With HSE06@PBE, we obtain for GaAlPAs [P-4m2, no. 115] ((2,2) superlattice) a theoretical bandgap of 1.8 eV.
With DFT-r2SCAN, we obtain for a sheet of WSe2 (two layers, parallel, Se over a hollow) a theoretical bandgap of 1.5 eV.
Calculations on W3Mo3Nb2 [R-3m, no. 166] ((1,1) superlattice) with DFT-r2SCAN yield a theoretical bandgap of 0.0 eV.
With DFT-PBEsol, we obtain for SnTiZrHfO8 [C222, no. 21] ((2,2) superlattice) a theoretical bandgap of 3.1 eV.
Calculations on TiHfO4 [I-4m2, no. 119] ((1,1) superlattice) with HSEsol yield a theoretical bandgap of 3.7 eV. In experiments on TiHfO4 (orthorhombic, Pbcn), the optical gap is 3.42 eV (film, annealed, indirect allowed transition, XPS Hf:Ti 0.38:0.62, optical absorption).
With GW (G₀W₀@PBEsol), we obtain for LaAl2SbO6 [P4/mmm, no. 123] ((1,1) superlattice) a theoretical bandgap of 3.6 eV.
Calculations on a freestanding sheet of NbS2 (180°-twisted bilayer with S in the hollow position) with r²SCAN+rVV10 yield a theoretical bandgap of 0.0 eV.
With GW (G₀W₀@PBE), we obtain for SnHfGeSiO8 [I-4, no. 82] ((1,1) superlattice) a theoretical bandgap of 4.5 eV.
Calculations on Hf2Br3Cl3 [P-62m, no. 189] with rev-vdW-DF2 yield a theoretical bandgap of 0.0 eV.
Calculations on a freestanding sheet of ZrS2 with LDA (VWN) yield a theoretical bandgap of 1.0 eV.
With vdW-DF-cx, we obtain for Cd3SSeTe [Cm] a theoretical bandgap of 0.5 eV.
Calculations on ZnCoOTe [P3m1, no. 156] with DFT-PBE yield a theoretical bandgap of 0.0 eV.
With DFT-HSE06, we obtain for a sheet of PbSe (two layers, parallel, Pb over Se) a theoretical bandgap of 0.9 eV.
Calculations on In2MnAlO6 [P-6m2] (1 + 1 superlattice) with DFT-r2SCAN yield a theoretical bandgap of 0.0 eV.
Calculations on a freestanding sheet of MoSe2 with GLLB-SC yield a theoretical bandgap of 2.1 eV.
With DFT (LDA), we obtain for ZrHfSe2Te2 [Pm, no. 6] a theoretical bandgap of 0.0 eV.
With DFT-HSE06, we obtain for a sheet of Sb2SeTe2 a theoretical bandgap of 1.1 eV.
Calculations on WMoHf2N4 [P-6m2, no. 187] ((1,1) superlattice) with DFT-r2SCAN yield a theoretical bandgap of 0.0 eV.
With DFT-PBE, we obtain for Ni3Co3MoW [P-6m2, no. 187] ((1,1) superlattice) a theoretical bandgap of 0.0 eV.
With DFT (LDA), we obtain for ZnCdO2 [P4/mmm, no. 123] a theoretical bandgap of 0.0 eV.
With DFT-PBE, we obtain for ReWSe4 [P-6m2, no. 187] a theoretical bandgap of 0.0 eV.
With rev-vdW-DF2, we obtain for a sheet of SnSe2 (two layers, parallel, Se over a deeper Se) a theoretical bandgap of 0.6 eV.
With DFT-PBE, we obtain for Ag [C2/m, no. 12] a theoretical bandgap of 0.0 eV. When Ag (Fm-3m) is measured, the band gap is 0 eV (a metal, no gap).
With PW91, we obtain for VNbAsP [Imm2] a theoretical bandgap of 0.0 eV.